Simulation summary

compound, symmetry, case, theory, volume [Å³/atom], experiment
NiAs-type CrTe, -, -, PBEsol, 21.0, volume = 21.31 Å³/atom (diffraction)
Na3V6N11, "P4bm, No. 100", at p = 5 GPa, PBEsol, 12.5, -
InAlO3, "R3m, No. 160", -, r²SCAN, 10.9, -
InGaS3, R3c, +3% biaxial strain in the (0001) plane, SevenNet-l3i5+D3(BJ) (machine-learned potential), 21.1, -
Ge5C7, "P3m1, No. 156", at p = 2 GPa, rVV10, 11.7, -
cubic K2SnBr6, Fm-3m, -, PET-OMAD-S (machine-learned potential), 32.4, -
rutile MoO2, -, -, PBEsol, 11.2, volume = 11.02 Å³/atom (diffraction)
body-centered cubic Nb, -, -, LDA, 17.1, volume = 17.98 Å³/atom (diffraction)
Cd2ZnS2Se, Imm2, -, PBEsol, 23.9, -
BaSrHfTiO6, "Pmmm, No. 47", -, r²SCAN, 13.3, -
KLaTi2O6, Fm-3m, -, PET-MAD-S 1.6 (machine-learned potential), 11.8, -
2H-WS2, "P6_3/mmc, No. 194", -, r2SCAN+rVV10, 18.1, volume = 17.68 Å³/atom (diffraction)